DFT results

Within DFT-r2SCAN, ordered In<sub>0.2</sub>Ga<sub>0.8</sub>P<sub>0.4</sub>Sb<sub>0.6</sub> (Imm2, No. 44) is found to have a lattice constant a of 4.193 angstrom, a b-axis length of 21.19 angstrom, a lattice constant c of 5.886 angstrom, a ρ<sub>calc</sub> of 5.212 g/cc and a mean nearest-neighbor separation of 2.496 angstrom.
Within PET-OMat-S (machine-learned potential), Co<sub>2</sub>Pt<sub>2</sub>Ni<sub>7</sub> (C2/m, No. 12) is found to have a VRH shear modulus G of 86.47 GPa, an E<sub>VRH</sub> of 227.2 GPa, a Hill-averaged Poisson ratio of 0.314, a longitudinal wave speed c<sub>L</sub> in a polycrystal of 5.200 km/s, a S-wave velocity of the polycrystalline material of 2.708 km/s and a θ<sub>D</sub> from the mean sound velocity of 396.7 K.
LuV<sub>4</sub>Cu<sub>3</sub>O<sub>12</sub> (Im-3, No. 204) was studied in DFT-PBEsol, where its net magnetic moment μ equals 0.0 μ_B/atom.
Within PET-OMat-S (machine-learned potential), Ba<sub>2</sub>Pt<sub>3</sub>AgSn<sub>4</sub> (P-4m2, No. 115) is found to have a softest optical mode frequency at q = 0 (negative if unstable) of -28.83 1/cm.
Within DFT-PBEsol, B1 CdSe (-0.75% uniaxial strain along [001]) is found to have an electronic density of states near the Fermi level (within about 0.2 eV) of 0.306 states/eV per atom, a ⟨v<sub>F</sub>⟩ of 4.261 10⁵ m/s, an E<sub>strained</sub> − E<sub>unstrained</sub> of 0.421 meV atom⁻¹ and a σ<sub>uniaxial</sub> (tensile > 0) of -0.782 GPa.
Within sX-LDA, PbMoF<sub>6</sub> (P312, No. 149) (+1.5% uniaxial strain along [0001]) is found to have a net magnetic moment μ of 0.2 μ_B/atom.
Within r2SCAN0, Y<sub>4</sub>Hf<sub>3</sub>Ge<sub>3</sub>O<sub>18</sub> (Cm, No. 8) is found to have a calculated band gap E<sub>g</sub> of 6.6 eV.
HfTiVTe<sub>6</sub> (P3m1, No. 156) was studied in rev-vdW-DF2, where its electronic density of states near the Fermi level (within about 0.2 eV) equals 0.564 states/eV per atom, its near-E<sub>F</sub> spin polarization equals 38.34 % and its maximum local spin moment equals 1.342 μ_B.
Within r2SCAN+rVV10, Mg<sub>2</sub>Cu<sub>3</sub>ZnO<sub>6</sub> (Pm, No. 6) is found to have a ΔE<sub>f</sub> of -1.6 eV/atom.
Cs3OsO4 (I4/mmm) was studied in TM (remark: doubtful: it includes the strain energy of another functional's geometry), where its ΔE<sub>f</sub> equals -1.4 eV/atom.
Within HSE06+D3, C<sub>7</sub>H<sub>6</sub>N<sub>2</sub> (P2<sub>1</sub>, No. 4) (at 2 GPa) is found to have a calculated lowest direct bandgap of 4.407 eV.
SrCoCuZn (R3m, No. 160) was studied in DFT-PBEsol (remark: doubtful: the cell is unstable against strain in DFT), where its VRH shear modulus G equals 30.32 GPa, its E<sub>VRH</sub> equals 78.85 GPa, its single-crystal elastic constant C11 equals 162.0 GPa, its single-crystal elastic constant C12 equals 62.51 GPa, its single-crystal elastic constant C13 equals 19.23 GPa and its single-crystal elastic constant C33 equals 98.93 GPa.
Within DFT-r2SCAN, CdIrF<sub>6</sub> (R-3, No. 148) is found to have a single-crystal elastic constant C44 of 27.01 GPa, a maximum local spin moment of 0.603 μ_B, a Hill-averaged Poisson ratio of 0.301, a longitudinal wave speed c<sub>L</sub> in a polycrystal of 2.741 km/s, a S-wave velocity of the polycrystalline material of 1.462 km/s and a θ<sub>D</sub> from the mean sound velocity of 201.9 K.
Within DFT-r2SCAN, Zr6CAs (R-3) is found to have a ρ<sub>calc</sub> of 6.501 g/cc, a mean nearest-neighbor separation of 2.351 angstrom, a lattice constant a of 8.596 angstrom, a lattice constant c of 7.595 angstrom and an average As-site bond length (12 nearest neighbors) of 3.165 angstrom.
reidite (ZrSiO<sub>4</sub>) (I4<sub>1</sub>/a, No. 88) was studied in DFT-PBEsol, where its calculated band gap E<sub>g</sub> equals 4.2 eV. In the lab, ZrSiO4 (I41/amd) shows a band gap of 7.1 eV (estimate from synchrotron-excited luminescence spectra).
GaTaO<sub>4</sub> (P1, No. 1) was studied in DFT-HSE06, where its total energy with respect to the P2/c-ordered phase equals 40.80 meV atom⁻¹.